DFT results

- orthorhombic BaTiO₃: PBEsol V/N 12.7 Å^3/atom [lab value: volume 12.85 Å³/atom (diffraction)]
- Y₃LuSc₂O₉ (P3m1): MACE-MPA-0 (machine-learned potential) V/N 12.8 Å^3/atom
- C34H24Se2 (C2/c): MACE-MPA-0+D3(BJ) (machine-learned potential) (remark: doubtful: it relaxed to a cell whose proportions differ from the given one's by over 8%) V/N 10.7 Å^3/atom
- MgZn₅Se₆ (P6̄2m): vdW-DF-cx V/N 23.1 Å^3/atom
- Ti₅In (Cmmm): r2SCAN V/N 17.8 Å^3/atom
- VMo₃B₄ (Cmc2₁), Cmc21 atomic arrangement with 40% mixed pairs: PBEsol V/N 9.9 Å^3/atom
- Ta₄Nb₇ (P1̄), (001) biaxial strain, ε = -1.5%: PBEsol V/N 17.4 Å^3/atom
- BaSr₂CaMg₄Co₄Ge₈ (I4/mmm): HSE06 V/N 20.1 Å^3/atom
- FeCo₂Pt₄Ni (P2/m): PBEsol V/N 13.0 Å^3/atom
- La₃Zn₂Hg₄ (C2/m): PBEsol V/N 24.1 Å^3/atom
- C12H16Cl2AuN4O2 (P-1), at 8 GPa: r2SCAN+D3(BJ) V/N 7.7 Å^3/atom
- Li2ZrBr6 (P-31m): rev-vdW-DF2 V/N 26.6 Å^3/atom
- Ga3In3P2Sb4 (Cm), -1.5% biaxial strain in the (001) plane: PBEsol V/N 27.7 Å^3/atom
- GeSnS₂Se₂ (Cm): HSE06+D3(BJ) V/N 21.7 Å^3/atom
- CBr₄ (Cmc2₁): SevenNet-0+D3(BJ) (machine-learned potential) (remark: doubtful: it relaxed to a cell whose proportions differ from the given one's by over 8%) V/N 28.4 Å^3/atom [lab value: CBr4 (C2/c): volume 31.88 Å³/atom (diffraction)]
- Bi2Ge2O7 (Fd-3m): PBEsol V/N 12.0 Å^3/atom
- BaCd4GeSi2 (P4/mmm): r2SCAN V/N 23.6 Å^3/atom
- Cu2Ag7 (P-31m), at 12 GPa: EAM (force field) V/N 14.8 Å^3/atom
- Ba2SrTi3O9 (Amm2), -3% biaxial strain in the (010) plane: MACE-MPA-0 (machine-learned potential) V/N 12.5 Å^3/atom
- MnPt₂Pd₈ (C2/m), FM ordering: r2SCAN (remark: doubtful) V/N 15.0 Å^3/atom
- CoRhCl6 (R-3): r2SCAN V/N 20.3 Å^3/atom
- γ-Si₃N₄, +0.8% uniaxial deformation along [110]: PBEsol V/N 8.3 Å^3/atom [lab value: unstrained Si3N4 (P63/m): volume 10.39 Å³/atom (200 K, diffraction)]
- Sc₆CN₂ (C2/m): HISS V/N 16.3 Å^3/atom
- InGaSSe (R3m), +0.8% biaxial strain in the (0001) plane: CHGNet 0.3.0+D3(BJ) (machine-learned potential) V/N 24.8 Å^3/atom